Simulation summary

* HfNb2WN4 (Pmm2, No. 25), under biaxial strain of +1.5% in the (001) plane: PBEsol largest Nb–ligand distance in the first coordination shell 2.244 angstrom, perpendicular strain ε_⊥ along the (001) normal -0.906 %
* hcp silver (P6_3/mmc, No. 194), under biaxial strain of -1.2% in the (10-10) plane: EAM (force field) energy difference ΔE with respect to the unstrained lattice 2.517 meV/atom, avg. in-plane stress (+ = tension) -1.997 GPa
* InGa5N6 (Cm, No. 8), under biaxial strain of -1.5% in the (001) plane: LDA cell volume per atom 11.6 Å^3/atom
* indium monosulfide (P6_3/mmc, No. 194), atoms initially in the NiAs-type arrangement: r2SCAN+rVV10 calculated band gap 0.00 eV; vs experiment: InS (Pnnm): band gap 1.9 eV (single crystal, 300 K, optical measurements)
* ScVSi2 (Pmc2_1, No. 26), +3% uniaxial strain parallel to [001]: PBEsol largest V–ligand distance in the first coordination shell 2.770 angstrom, strain averaged over the two transverse directions -0.845 %
* NbWSi4 (Amm2, No. 38): PET-OMat-S (machine-learned potential) frequency of the lowest Γ-point optical mode (negative values denote imaginary frequencies) 94.31 1/cm
* HfNbTi2Si4 (Pmm2, No. 25), under 6 GPa pressure: PBE lattice constant a 3.624 angstrom, lattice parameter b 7.549 angstrom, cell parameter along the c axis 4.408 angstrom, crystallographic density D_x 6.601 g/cm³, average nearest-neighbour interatomic distance 2.605 angstrom, shortest bond length from Ti to its first coordination sphere 2.595 angstrom
* PdNi6Cu2Sn3 (P-3m1), at 3 GPa: r2SCAN cell volume per atom 13.0 Å^3/atom